TiAl2 (Cmmm): calculated and measured properties

Volume
- calculated, MS-PBEl: 15.97 Å³/atom
- calculated, r²SCAN: 15.71 Å³/atom
- calculated, GGA-PBEsol: 15.56 Å³/atom
- calculated, SevenNet-l3i5 (machine-learned potential): 15.95 Å³/atom
- calculated, LDA: 15.15 Å³/atom
- calculated, rMS-RPBEl: 16.05 Å³/atom
- calculated, PET-MAD-S 1.6 (machine-learned potential): 15.71 Å³/atom
- calculated, MS-B86bl: 15.99 Å³/atom
- calculated, optB88-vdW: 15.97 Å³/atom
- calculated, GGA-PBE: 15.96 Å³/atom
- calculated, HSE: 15.68 Å³/atom
- calculated, mBEEF: 15.57 Å³/atom
- calculated, LAK: 15.95 Å³/atom
- calculated, HSE03: 15.72 Å³/atom
- lab: 16.09 Å³/atom (diffraction)